First-principles data

At the GGA-PBE level, ordered Mg0.5Zn0.5O [P-4m2, No. 115] shows a cell length a of 3.282 Å and a c-axis lattice parameter of 4.548 Å. According to GGA-PBEsol, the CdZnSSe(11-20) surface [R3m, No. 160] (6.0 Å thick film) has an electron affinity of 4.0 eV. At the HSE06 level, the (100) surface of PbSnSTe [Pmmn] (8.7 Å film) shows a calculated Eg^dir of 1.008 eV. According to GGA-PBEsol, the neutral point defect V_{Al} (4-fold site) in Al2CS [R3m, No. 160] (biaxially strained by -2% in the (0001) plane (ordered-cell indices), supercell of 28 atoms, chemical potentials of the pure elements) (remark: doubtful: it includes the strain energy of another functional's geometry) has a defect formation energy of 4.1 eV. At the r2SCAN+rVV10 level, a 2D sheet of SnSTe [P3m1, No. 156] (4-layer) shows a work function of 5.1 eV. At the GGA-PBE level, the point defect S_{Ge} (site 1 of 3) in ordered Si0.5Ge0.5 [P3m1, No. 156] (1 of 12 replaced) (remark: doubtful: it includes the strain energy of another functional's geometry) shows an energy of substitution of 1.1 eV. According to GGA-PBE, the C40 vanadium disilicide(0001) surface (10.6 Å thick film) has a net magnetization of 0.2 μB per atom. According to r2SCAN+D3(BJ), a sheet of InGa5Te6 [Cm] (2 layers) has a VBM depth below vacuum of 5.2 eV. According to GGA-PBEsol, the ordered Ge0.5Si0.5O2(110) surface [C2221, No. 20] (10.0 Å thick film) has a VBM depth below vacuum of 8.1 eV. At the HSE06@PBE level, the chalcopyrite silver aluminium selenide(110) surface (6.3 Å thick film) shows a calculated Eg^dir of 2.230 eV. As measured, bulk AgAlSe2 (I-42d) has a band gap of 2.55 eV. At the WC level, FeNiAl2 [Fm-3m, No. 225] shows a DOS within ~0.4 eV of EF of 0.564 states/eV per atom, an electron spin polarization in an energy window around EF of 8.85 % and a maximum atom-resolved spin moment of 0.331 μ_B. At the PET-OMat-S (machine-learned potential) level, the point defect Ga_{Si} (next to 3 Ge and 1 Si) in GeSi2 [P3m1, No. 156] (1 of 16 replaced) shows an energy of substitution of 0.3 eV. At the GGA-PBE level, the neutral point defect V_{Se} (next to 2 Mo and 1 Ta) in a sheet of TaMoSe4 (36-atom cell, μi = μi(pure element)) shows a defect formation energy of 2.5 eV. At the GGA-PBE level, the neutral point defect V_{Si} (site 3 of 4) in GeSi4C4Sn [P3m1, No. 156] (30-site supercell) shows an average displacement of first-nearest-neighbor atoms away from the defect site of 0.276 Å and a maximum host-atom displacement Δr_max of 0.401 Å. At the GGA-PBE level, the point defect Sb_{Si} in FeB-type titanium monosilicide [Pnma, No. 62] (6.25% Sb-doped) shows a DOS within ~0.4 eV of EF of 0.419 states/eV per atom. At the GGA-PBEsol level, HfMoAs4 [Cm, No. 8] shows a bulk modulus B of 132 GPa. According to LDA, ordered Ga0.6Al0.4As [Cm, No. 8] has a calculated largest Eg near the Fermi energy of 0.604 eV and a calculated ε(lowest unoccupied) − ε(highest occupied) of 0.604 eV. Experimentally, Ga0.6Al0.4As (alloy, F-43m) has a band gap of 1.92 eV (film, 296 K, band-edge photoluminescence peak energy, composition by AES). At the GGA-PBEsol level, the GaAlNP(11-20) surface [P3m1, No. 156] (3.5 Å thick film) shows a mean nearest-neighbor separation of 1.919 Å, a z_max − z_min of the slab's atomic positions of 2.745 Å and a shortest interatomic contact of 1.788 Å. At the LDA level, a 2D sheet of BiSc2SbSe2Te4 shows a VBM depth below vacuum of 5.6 eV. At the GGA-PBEsol level, Ti2WSi3Ge3 [C2, No. 5] shows a volume per atom of 14 A^3/atom. At the MACE-MPA-0 (machine-learned potential) level, the neutral point defect Au_{Ag} in K4AgAuSb2 [C2/m, No. 12] (32-atom cell, μi = μi(pure element)) shows a defect formation energy of -0.4 eV. At the GGA-PBEsol level, BaCd11 [I41/amd, No. 141] shows an E_f of -0.2 eV atom⁻¹. At the GGA-PBEsol level, the ordered W0.5Mo0.5N(11-20) surface [P3m1, No. 156] (7.3 Å thick film) shows a work function of 4.3 eV. At the optB88-vdW level, the Mn2Fe3(010) surface [Fmmm, No. 69] (5.9 Å thick film) (remark: doubtful) shows a net magnetization of 1.8 μB per atom.